Computed values

r²SCAN+rVV10 run on NbTiMoO6 in No. 156 (remark: doubtful: a missing or small moment may come from starting with too little spin, or none) finished: DOS within ~0.2 eV of EF = 0.424 states/eV per atom, largest on-site spin moment = 0.000 Bohr magnetons
PET-OMat-S (machine-learned potential) run on NbB in Pnma finished: volume = 12 Å³ per atom; vs measured: NbB (Cmcm): volume 11.39 Å³/atom (diffraction)
vdW-DF-C09 run on BaMg5Cd2 in No. 71 finished: DOS within ~0.2 eV of EF = 0.531 states/eV per atom
r2SCAN run on VSi in No. 198 finished: volume = 13 Å³ per atom
HSE06 run on Cd2AlIn3O8 in No. 166 finished: ΔHf = -1.7 eV atom⁻¹
PBEsol run on Ni2SSe in No. 65 finished: DOS within ~0.4 eV of EF = 0.713 states/eV per atom, ΔE vs. P-4m2 order = 34.94 meV/atom
r²SCAN+rVV10 run on V2Ti3Hf2N7 in R3m finished: ΔHf = -1.7 eV atom⁻¹
evGW0@r²SCAN run on Ge4Zn2O4Br3Cl in No. 1, pressurized to 2 GPa finished: calculated minimum direct band gap = 3.557 eV